Computed values

| Crystal | Symmetry | System | measured | Method | Remark | Result |
|---|---|---|---|---|---|---|
| GaAlB2N4 | P-6m2 | - | - | DFT-LDA | doubtful: it includes the strain energy of another functional's geometry | heat of formation -0.43 eV per atom |
| Ir2Cu | Fm-3m | at 20 GPa | - | DFT (PBEsol) | - | length of lattice vector a 5.500 Å; density 17.89 g/cm^3; mean nearest-neighbour distance 2.381 Å; ⟨dNN⟩ (Ir site, 4-fold coordination) 2.381 Å |
| MgCdGa4O8 | F-43m | +2% biaxial strain in the (001) plane, other dimensions held | - | DFT-LDA | - | strain energy 10.09 meV atom⁻¹; average in-plane normal stress (+ tensile, − compressive) 7.143 GPa |
| GeSiO4 | P-3m1 | - | - | DFT (PBE) | - | heat of formation -2.08 eV per atom |
| Si-XII | - | (0001) in-plane biaxial strain of +1%, no out-of-plane cell relaxation | - | spline MEAM (force field) | doubtful: this method may have relaxed the cell to another structure than the given one | strain energy 2.641 meV atom⁻¹; average in-plane normal stress (+ tensile, − compressive) 2.134 GPa |
| CdZnSeTe | P3m1 | - | - | PET-MAD-S 1.6 (machine-learned potential) | - | lowest zone-centre optic mode frequency (negative when imaginary) 37.94 cm-1 |
| Pd | - | - | volume = 14.75 Å³/atom (diffraction) | PET-OMAD-S (machine-learned potential) | - | average volume per atom 14.5 Å³ per atom |
| SnPbSSe | - | 2D form | - | AM05 | doubtful: the k-points may have missed a band edge, or a crossing of bands | conduction band minimum below the vacuum level 2.61 eV |
| Mg2HgPAs | P3m1 | - | - | DFT-LDA | doubtful: so small a gap may close between the k-points | computed band gap 0.08 eV |
| LaBiAl2O6 | P4/nbm | - | - | r2SCAN0 | - | computed band gap 5.23 eV |
| Pb2ZrSnO6 | Amm2 | - | - | r2SCAN meta-GGA | - | total energy with respect to the Imm2-ordered phase 16.03 meV atom⁻¹ |
| Cd2Zn3S5 | R3m | - | - | WC | - | average volume per atom 21.2 Å³ per atom |
| KNbSe2 | P63/mmc | - | - | HSE06@PBE | - | computed band gap 1.02 eV |
| KNaH4N2 | Pm | - | - | PW91 | doubtful | direction-averaged hole mass mh (harmonic mean) 1.353 m_e |
| S | P3221 | - | - | r2SCAN meta-GGA | doubtful: it includes the strain energy of another functional's geometry | relative energy vs. the R-3 polymorph -23.33 meV atom⁻¹ |
| LiLaIn6 | P4/mmm | uniaxial strain ε = +2% along [110] | - | MACE-MPA-0 (machine-learned potential) | - | average volume per atom 25.8 Å³ per atom |